Calculated properties

Compound  Symmetry  Theory  Result  experiment
Ge19Sb4I4  P-43n  r²SCAN0  electronic dielectric constant 14.40; lowest Γ-point optical vibrational wavenumber 58 cm-1; highest Γ-point phonon frequency including LO–TO splitting 288 cm-1  -
rubidium telluride (Rb2Te5)  C2/m  HSEsol  electronic dielectric constant 10.60; lowest Γ-point optical vibrational wavenumber 48 cm-1; highest Γ-point phonon frequency including LO–TO splitting 176 cm-1  -
magnesium orthovanadate  Cmce  r2SCAN  electronic dielectric constant 3.56; lowest Γ-point optical vibrational wavenumber 144 cm-1; highest Γ-point phonon frequency including LO–TO splitting 959 cm-1  -
Zr3SnO8  P-43m  r2SCAN  electronic dielectric constant 5.00; lowest Γ-point optical vibrational wavenumber 116 cm-1; highest Γ-point phonon frequency including LO–TO splitting 728 cm-1; mean polar phonon frequency 155 cm-1  -
Zn2GeSiN4  P21  r2SCAN  electronic dielectric constant 5.11; lowest Γ-point optical vibrational wavenumber 138 cm-1; highest Γ-point phonon frequency including LO–TO splitting 951 cm-1; 1/ε∞ − 1/ε_0 0.09228  -
CdAg2GeSe4  Pc  r2SCAN  electronic dielectric constant 7.94  -
zirconium tin oxide (ZrSnO4)  P2/c  r2SCAN  electronic dielectric constant 4.38; lowest Γ-point optical vibrational wavenumber 134 cm-1; highest Γ-point phonon frequency including LO–TO splitting 754 cm-1; mean polar phonon frequency 254 cm-1  -
silver aluminum ditelluride  I-42d  B3LYP  electronic dielectric constant 7.01; lowest Γ-point optical vibrational wavenumber 36 cm-1; highest Γ-point phonon frequency including LO–TO splitting 319 cm-1  -
cubic spinel zinc indate  -  r²SCANh  electronic dielectric constant 3.96; lowest Γ-point optical vibrational wavenumber 82 cm-1; highest Γ-point phonon frequency including LO–TO splitting 612 cm-1  -
GaCu2BS4  I-4  HSE06  electronic dielectric constant 6.51; lowest Γ-point optical vibrational wavenumber 84 cm-1; highest Γ-point phonon frequency including LO–TO splitting 660 cm-1  -
Gd3SbO7  Cmcm  HSE06, on the structure from r²SCAN  electronic dielectric constant 3.89  -
barium magnesium oxide (BaMgO2)  P3_121  r2SCAN  electronic dielectric constant 3.40; lowest Γ-point optical vibrational wavenumber 85 cm-1; highest Γ-point phonon frequency including LO–TO splitting 669 cm-1; lowest polar transverse optical phonon frequency ωTO 163 cm-1; birefringence in the static limit 0.184  -
silver zinc gallium sulfide (AgZn2GaS4)  I-42m  HSEsol  electronic dielectric constant 5.58; lowest Γ-point optical vibrational wavenumber 62 cm-1; highest Γ-point phonon frequency including LO–TO splitting 400 cm-1  -
Zn3SeS2  Cc  r²SCANh  electronic dielectric constant 5.47; lowest Γ-point optical vibrational wavenumber 66 cm-1; highest Γ-point phonon frequency including LO–TO splitting 342 cm-1  -
magnesium mercury telluride (Mg3HgTe4)  P-43m  r²SCAN0  electronic dielectric constant 5.72; lowest Γ-point optical vibrational wavenumber 36 cm-1; highest Γ-point phonon frequency including LO–TO splitting 289 cm-1  -
diamond-cubic germanium  -  r2SCAN  electronic dielectric constant 17.52; lowest Γ-point optical vibrational wavenumber 297 cm-1; highest Γ-point phonon frequency including LO–TO splitting 297 cm-1; highest principal value of the static permittivity tensor ε(0) 17.5  electronic permittivity 16 (square of refractive index)
SrV2O5  Pmmn  HSE06, on the structure from r²SCAN+U  electronic dielectric constant 3.76  -
TiSb12O20  I23  r²SCANh  electronic dielectric constant 5.41; lowest Γ-point optical vibrational wavenumber -73 cm-1; highest Γ-point phonon frequency including LO–TO splitting 733 cm-1  -
dipotassium trimolybdate  C2/c  r²SCANh  electronic dielectric constant 3.04; lowest Γ-point optical vibrational wavenumber 39 cm-1; highest Γ-point phonon frequency including LO–TO splitting 1015 cm-1  -
MoO5P  Cc  HSE06, on the structure from r²SCAN+U  electronic dielectric constant 3.61  -
strontium monoaluminate  P2_1  r²SCANh  electronic dielectric constant 2.69; lowest Γ-point optical vibrational wavenumber 72 cm-1; highest Γ-point phonon frequency including LO–TO splitting 949 cm-1  -
cadmium germanium nitride  Pna2_1  r2SCAN  electronic dielectric constant 6.10; lowest Γ-point optical vibrational wavenumber 89 cm-1; highest Γ-point phonon frequency including LO–TO splitting 827 cm-1; mean polar phonon frequency 325 cm-1  -
hafnium dioxide  Pca2_1  PBE0  electronic dielectric constant 4.40; lowest Γ-point optical vibrational wavenumber 123 cm-1; highest Γ-point phonon frequency including LO–TO splitting 795 cm-1  HfO2 (phase not stated): electronic permittivity 4 (refractive index squared)
barium zirconium oxide (Ba3Zr2O7)  I4/mmm  r2SCAN  electronic dielectric constant 4.27; lowest Γ-point optical vibrational wavenumber 67 cm-1; highest Γ-point phonon frequency including LO–TO splitting 678 cm-1  -
sodium tin oxide (Na4SnO3)  Cc  HSEsol  electronic dielectric constant 3.34; lowest Γ-point optical vibrational wavenumber 82 cm-1; highest Γ-point phonon frequency including LO–TO splitting 634 cm-1  -
In2AgAsS2  I-4m2  HSEsol  electronic dielectric constant 7.73; lowest Γ-point optical vibrational wavenumber 43 cm-1; highest Γ-point phonon frequency including LO–TO splitting 311 cm-1  -
X2-yttrium monosilicate  C2/c  HSE06  electronic dielectric constant 3.15; lowest Γ-point optical vibrational wavenumber 71 cm-1; highest Γ-point phonon frequency including LO–TO splitting 1051 cm-1  electronic permittivity 3.11 (least principal value, infrared generalized ellipsometry)
BaSbTe3  P212121  r2SCAN  electronic dielectric constant 18.23  -
Zn2GeO4  Pnma  HSE06  electronic dielectric constant 3.07; lowest Γ-point optical vibrational wavenumber 60 cm-1; highest Γ-point phonon frequency including LO–TO splitting 843 cm-1  -
double perovskite MoMgBa2O6  -  r²SCAN+U  electronic dielectric constant 4.49; frequency of the lowest-lying optical mode 122 cm-1; highest Γ-point phonon frequency including LO–TO splitting 781 cm-1; maximum principal refractive index n_max 2.12; max. principal BEC of Mo 6.64 e  -
Sr2Ge3O8  C2/m  r²SCAN0  electronic dielectric constant 3.14; lowest Γ-point optical vibrational wavenumber 78 cm-1; highest Γ-point phonon frequency including LO–TO splitting 775 cm-1  -
Al2Ge2O7  C2/c  r2SCAN  electronic dielectric constant 2.96; lowest Γ-point optical vibrational wavenumber 105 cm-1; highest Γ-point phonon frequency including LO–TO splitting 1037 cm-1  -